Computed values

According to LDA, ordered Cd0.5Hg0.5S0.5Te0.5 (P3m1, No. 156) (biaxial ε∥ = +1.5%, (11-20) plane) has an average volume per atom of 29.4 Å3/atom.
According to BEEF-vdW, Co5Ni3Ru2 (P3m1, No. 156) (remark: doubtful: it includes the strain energy of another functional's geometry) has an E_form of 0.11 eV per atom.
At the PBEsol level, ordered Sc0.5In0.5N (R-3m, No. 166) (in the unit cell of YScN2) shows a frequency of the lowest Γ-point optical mode (negative values denote imaginary frequencies) of 98.55 cm⁻¹.
According to GAM, monoclinic O4WZn (biaxial ε∥ = +1%, (010) plane) has an effective mass of electrons of 1.65 mₑ.
According to rVV10, HfS12Se4TaW6 (Imm2, No. 44) has an average volume per atom of 19.8 Å3/atom.
According to r²SCAN, Al4CoPtRu2 (P4mm, No. 99) (in the unit cell of CoPtNi2Al4) has a density of states within about 0.2 eV of the Fermi energy of 0.427 states/eV per atom.
At the HSE06+D3(BJ) level, C7H5BrO2 (P2_1, No. 4) shows an effective mass of electrons of 3.80 mₑ.
According to PBEsol, Fe2Pt2Ni7 (C2/m) has a ρ_calc of 11.99 g/cc, an average nearest-neighbor distance ⟨dNN⟩ of 2.450 Å, a unit-cell parameter a of 7.976 Å, a unit cell dimension b of 3.598 Å, a unit-cell parameter c of 9.135 Å and an angle between the a and c axes of the conventional cell of 105.3 degrees.
At the PBEsol level, SrCuO2 (Cmcm) (+3.38% shear strain between [001] and [100]) shows a calculated energy band gap of 0.00 eV. In experiments on SrCuO2 (Cmcm), the optical gap is 1.42 eV (roughly, for light polarised along the Cu–O chains, at 300 K, by optical absorption and photoreflectance, on a single crystal).
According to TASK, TiMnPtIn (F-43m) (remark: doubtful) has a total magnetic moment per atom of 0.74 μB per atom.
According to PBEsol, Mo2Si2V (P4/mbm, No. 127) has a density of states within about 0.2 eV of the Fermi energy of 0.840 states/eV per atom.
At the LDA level, GeSnTe2 (P4/mmm) shows an average volume per atom of 28.6 Å3/atom.